At the r2SCAN+SOC level, Zr5Ru3 (No. 123) (uniaxial [110] strain of -1.5%) shows a density of states within about 0.2 eV of the Fermi energy of 0.647 states/eV per atom, a strain-induced change in total energy of 2.059 meV/atom and an applied uniaxial stress (σ > 0 for tension) of -2.388 GPa.
According to HLE16, Cd5HgS4Te2 (No. 1) has a me* of 0.19 m_e.
According to GFN1-xTB (tight binding), ordered Ge0.1Sn0.9 (No. 160) has a lowest q = 0 optical phonon frequency ν_opt (minus sign if imaginary) of 23.22 cm-1.
According to DFT-r2SCAN, NbTaAl6 (C2/m) has a ΔHf of -0.43 eV per atom.
At the DFT (LDA) level, Nb5Mo (No. 123) shows a volume per atom of 16.8 Å³ per atom.
At the DFT-PBEsol level, In3GaSeS3 (Pm) (-1% biaxial strain in the (001) plane) (remark: doubtful: it relaxed to a cell whose proportions differ from the given one's by over 8%) shows a lowest q = 0 optical phonon frequency ν_opt (minus sign if imaginary) of 43.18 cm-1.
At the PET-OMAD-S (machine-learned potential) level, chalcopyrite magnesium silicon diphosphide (at 1 GPa) shows a volume per atom of 20.4 Å³ per atom. When MgSiP2 (I-42d) at ambient pressure is measured, the volume is 20.65 Å³/atom (diffraction).
According to optB88-vdW, GeTe (germanium(II) telluride) (No. 31) has a lowest q = 0 optical phonon frequency ν_opt (minus sign if imaginary) of 40.66 cm-1.
According to DFT-PBEsol, ordered LaAl0.5Ga0.5 (No. 5) has a volume per atom of 27.2 Å³ per atom.
At the DFT-PBEsol level, K3VO4 (I-42m) (+1% biaxial strain in the (001) plane) shows a calculated bandgap of 3.74 eV.
At the MACE-MPA-0 (machine-learned potential) level, Cs2NaAsBrCl5 (No. 107) shows a volume per atom of 31.5 Å³ per atom.
At the BEEF-vdW level, Ca3In2Ga (No. 65) shows a ΔHf of -0.45 eV per atom.